G0W0+BSE gives calcite (CCaO3) a binding energy E_bind of the lowest momentum-direct exciton of 3.100 eV, an optical gap (lowest bright exciton) of 7.376 eV and a refractive index n at 589 nm with electron-hole interaction of 1.642. In the lab, CCaO3 (R-3c) shows a refractive index of 1.6 (calcite, approximate).

PBEsol+DMFT predicts that cubic F6MnZr (-1% biaxial strain in the (001) plane) has a calculated bandgap energy of 5.03 eV.

optB88-vdW predicts that Al2BInSb4 (P3m1) has an electronic density of states near the Fermi level (within about 0.2 eV) of 0.096 states/eV per atom.

DFT (r2SCAN) gives Sr4Sb2O (I4mm) (+1.2% biaxial strain in the (001) plane) a lattice parameter a of 5.034 Å, a length of lattice vector c of 17.19 Å, a theoretical density of 4.650 g/cc, a ⟨dNN⟩ of 2.859 Å, a minimum first-shell distance around Sr of 2.517 Å and a d_max from Sr to its first coordination shell of 3.836 Å.

PET-OMat-S (machine-learned potential) predicts that CsRbLi2Cl4 (cesium rubidium lithium chloride) (Amm2) has a volume per atom of 29.2 Å³/atom.

PET-OMat-S (machine-learned potential) predicts that D03 AlFe3 (+3.6% biaxial strain in the (111) plane) has a min. optical phonon freq. at Γ (imag. as negative) of 167.1 1/cm.

HISS predicts that SeSiZr3 (Cmcm) (+0.8% biaxial strain in the (001) plane) has a calculated bandgap energy of 0.00 eV.

DFT-PBEsol predicts that F2Mg4O3 (C2/m) has a static dielectric constant ε0 of 7.8.

DFT-PBEsol predicts that SSeTeZn3 (Cc) has a calculated bandgap energy of 1.09 eV.

hybrid DFT (HSE06) gives Ga3AlN4 (R3m) (+1.6% uniaxial strain along [11-20], other dimensions held) a calculated smallest direct gap of 3.298 eV, an energy difference ΔE with respect to the unstrained lattice of 3.424 meV per atom and a σ_uniaxial (tensile > 0) of 6.085 GPa. In experiments on Ga3AlN4 (alloy, P63mc), the band gap is 3.95 eV (film, 106 nm, 300 K, spectroscopic ellipsometry).

DFT (r2SCAN) gives intermetallic FeMnNi (I4mm) (on the lattice of FePdNi) an electronic density of states near the Fermi level (within about 0.2 eV) of 0.317 states/eV per atom, an average vF of 6.080 10⁵ m/s, a spin polarization around the Fermi energy of -7.50 % and a largest on-site spin moment of 3.672 Bohr magnetons.

DFT-PBEsol predicts that zinc-blende AlSb (+1.5% biaxial strain in the (110) plane, other dimensions held) (remark: without LO-TO splitting) has a highest Γ-point phonon frequency of 303 1/cm. In experiments on unstrained AlSb (F-43m), the highest zone-centre phonon is 319 cm⁻¹ (infrared reststrahlen reflectivity).

QSGW gives HfSeH2 (R3m) a calculated bandgap energy of 1.47 eV.

hybrid DFT (HSE06) predicts that intermetallic Ta2CrCo (I4/mmm) has a net magnetic moment μ of 0.30 μB per atom.

RPA@PBEsol predicts that Mn2OsSi (manganese osmium silicide) (Pmmm) (remark: doubtful: it includes the strain energy of another functional's geometry) has a ΔHf of -0.24 eV/atom.

hybrid DFT (HSE06) gives intermetallic TaPt (P4/nmm) (-3% biaxial strain in the (100) plane) (remark: without LO-TO splitting) a highest Γ-point phonon frequency of 193 1/cm.

DFT (r2SCAN) predicts that CuInSn (P42/mmc) has an out-of-plane (c-axis) ρλ product of 10.95 10⁻¹⁶ Ω m².

DFT (r2SCAN) predicts that intermetallic Mn2FePb (P4/mmm) has an electronic density of states near the Fermi level (within about 0.2 eV) of 0.656 states/eV per atom, an average vF of 4.599 10⁵ m/s, a spin polarization around the Fermi energy of -42.87 % and a largest on-site spin moment of 3.752 Bohr magnetons.

optB88-vdW predicts that Li2AlGaI8 (lithium aluminum gallium iodide) (C2) (-1.5% uniaxial strain along [001]) has a calculated bandgap energy of 2.66 eV.

r2SCAN+rVV10+SOC predicts that ZrV2C2 (zirconium vanadium carbide) (R-3m) has an electronic density of states near the Fermi level (within about 0.2 eV) of 0.381 states/eV per atom.

HSE12s predicts that CGe2LaMo2 (P4/mmm) (remark: without LO-TO splitting) has a highest Γ-point phonon frequency of 499 1/cm.

DFT (r2SCAN) predicts that NaLaAuSb (sodium lanthanum gold antimonide) (F-43m) has an average lattice thermal conductivity at room temperature of 0.560 W/(m·K) and an isotopically pure lattice thermal conductivity κ_pure at room temperature, averaged over x, y and z of 0.561 W/(m·K).

DFT-PBEsol predicts that K2AuCuS2 (C2/m) has a volume per atom of 28.6 Å³/atom.

PET-OMAD-S (machine-learned potential) predicts that MgZnSi2Sb2P2 (C2) has a volume per atom of 23.6 Å³/atom.